Computed values

chromyl fluoride [#14] | hybrid DFT (HSE06) (remark: doubtful: a label or description may not fit the structure that was computed) | calculated largest Eg near the Fermi energy: 4.415 eV | calculated energy of the lowest unoccupied state relative to the highest occupied state: 4.415 eV
Ba2CaMoO6 [#12] | B1WC | calculated largest Eg near the Fermi energy: 3.489 eV | calculated energy of the lowest unoccupied state relative to the highest occupied state: 3.489 eV
Rb4Cl3Br [I4/mmm], Ba substituting for Rb (next to 2 Br and 4 Cl), 1 in 16 | RS-DDH (remark: doubtful: the k-mesh, or the interpolation on it, may be too coarse) | calculated largest Eg near the Fermi energy: 6.248 eV | total magnetic moment per cell: 1 μB
potassium hexafluoropalladate(IV) [#164] | hybrid DFT (HSE06) | calculated largest Eg near the Fermi energy: 4.399 eV | calculated energy of the lowest unoccupied state relative to the highest occupied state: 4.399 eV
Cd8S4SeTe3 [#1] | MGGAC | calculated largest Eg near the Fermi energy: 1.231 eV | calculated energy of the lowest unoccupied state relative to the highest occupied state: 1.231 eV
beta-bismuth tantalate, substitutional As on the Ta site (site 2 of 2), with 25% arsenic | GW (G0W0@r2SCAN) | calculated largest Eg near the Fermi energy: 4.428 eV | calculated energy of the lowest unoccupied state relative to the highest occupied state: 4.428 eV; vs experiment: undoped BiTaO4 (P-1): band gap = 3.06 eV (powder, UV-vis diffuse reflectance)
RbNaS [#129], substitutional Cd on the Na site, 1 out of 8 | WC | calculated largest Eg near the Fermi energy: 1.740 eV | calculated energy of the lowest unoccupied state relative to the highest occupied state: 0.000 eV
Ba3W2O9 [#167], substitutional Re on the W site, 1 out of 4 | PBE0 | calculated largest Eg near the Fermi energy: 2.552 eV | calculated energy of the lowest unoccupied state relative to the highest occupied state: 2.340 eV | total magnetic moment per cell: 1 μB
ordered In0.2Ga0.8N [#8], neutral Ga vacancy (site 1 of 4), 30-atom simulation cell | hybrid DFT (HSE06) (remark: doubtful) | calculated largest Eg near the Fermi energy: 0.568 eV; vs experiment: In0.2Ga0.8N (alloy, P63mc): band gap = 2.4 eV (film, 298 K, n-type, corrected for Fermi energy using interpolated electron mass, resonant Raman scattering)
M-yttrium tantalate, substitutional Al on the Ta site, 1 out of 4 | hybrid DFT (HSE06) | calculated largest Eg near the Fermi energy: 3.728 eV | calculated energy of the lowest unoccupied state relative to the highest occupied state: 1.855 eV | total magnetic moment per cell: 2 μB | largest single-site spin moment (m_max): 0.739 μB; vs experiment: undoped YTaO4 (C2/c): band gap = 5.0 eV (transmittance)
ordered Cs0.6Li0.4Br [#8] | r2SCAN+D4 | calculated largest Eg near the Fermi energy: 5.121 eV | calculated energy of the lowest unoccupied state relative to the highest occupied state: 5.121 eV
potassium tantalate [#221], substitutional Ga on the Ta site, 1 out of 8 | hybrid DFT (HSE06) (remark: doubtful: the moment doesn't fit the electron count, so bands are partly filled on this k-mesh) | calculated largest Eg near the Fermi energy: 2.998 eV | calculated energy of the lowest unoccupied state relative to the highest occupied state: 0.000 eV | total magnetic moment per cell: 0.500 μB | largest single-site spin moment (m_max): 0.080 μB; vs experiment: undoped KTaO3 (Pm-3m): band gap = 3.5 eV (powder, diffuse reflectance)
gamma-CuMoO4 [P-1], In substituting for Cu (site 2 of 3), 1 in 6 | hybrid DFT (HSE06) (remark: doubtful: the cell isn't fully relaxed) | calculated largest Eg near the Fermi energy: 2.424 eV | calculated energy of the lowest unoccupied state relative to the highest occupied state: 0.000 eV | total magnetic moment per cell: 4 μB | largest single-site spin moment (m_max): 0.785 μB
cotunnite-type calcium hydride [#62] | HSE06@PBE | calculated largest Eg near the Fermi energy: 4.134 eV | calculated energy of the lowest unoccupied state relative to the highest occupied state: 4.134 eV
Cu2CdGeSe4 [Pc], neutral Ge-on-Cd antisite, 32-atom cell | HISS | calculated largest Eg near the Fermi energy: 1.255 eV | calculated energy of the lowest unoccupied state relative to the highest occupied state: 1.255 eV; vs experiment: undoped Cu2CdGeSe4 (tetragonal stannite, I-42m): band gap = 1.2 eV (single crystal, 300 K, optical absorption)
MgPbSSe [#187], neutral Se on the Pb site, 32-atom simulation cell | hybrid DFT (HSE06) | calculated largest Eg near the Fermi energy: 1.187 eV | calculated energy of the lowest unoccupied state relative to the highest occupied state: 1.187 eV
InPb2I5 [#69] | DFT-PBEsol | calculated largest Eg near the Fermi energy: 1.731 eV | calculated energy of the lowest unoccupied state relative to the highest occupied state: 1.731 eV
In2AlP2As [Cm] | hybrid DFT (HSE06) | calculated largest Eg near the Fermi energy: 1.690 eV | calculated energy of the lowest unoccupied state relative to the highest occupied state: 1.690 eV
CsLi2H6N3 [#63], substitutional Ge on the N site (5-fold site), 1 out of 12 | HSE03 | calculated largest Eg near the Fermi energy: 1.680 eV | calculated energy of the lowest unoccupied state relative to the highest occupied state: 1.680 eV | total magnetic moment per cell: 1 μB | largest single-site spin moment (m_max): 0.339 μB
CoPO4 [Pnma], Ni substituting for Co, 12.5% Ni | DFT (r2SCAN) (remark: not the ground state) | calculated largest Eg near the Fermi energy: 0.610 eV | calculated energy of the lowest unoccupied state relative to the highest occupied state: 0.610 eV
ilmenite magnesium titanate, substitutional Zr on the Ti site, 1 out of 8 | hybrid DFT (HSE06) | calculated largest Eg near the Fermi energy: 5.378 eV | calculated energy of the lowest unoccupied state relative to the highest occupied state: 5.378 eV; vs experiment: undoped MgTiO3 (R-3): band gap = 3.7 eV (298 K)
InAlPSb [#1] | hybrid DFT (HSE06) | calculated largest Eg near the Fermi energy: 0.664 eV | calculated energy of the lowest unoccupied state relative to the highest occupied state: 0.664 eV
Mg2Cd2Se3Te [#8], neutral Cd on the Mg site (site 1 of 2), 32-atom simulation cell | DFT-PBEsol | calculated largest Eg near the Fermi energy: 0.961 eV | calculated energy of the lowest unoccupied state relative to the highest occupied state: 0.961 eV
In3Ga3Al2P8 [#6], substitutional Si on the Ga site (site 1 of 3), 1 out of 6 | r2SCAN+D3(BJ)-ATM | calculated largest Eg near the Fermi energy: 0.889 eV | calculated energy of the lowest unoccupied state relative to the highest occupied state: 0.000 eV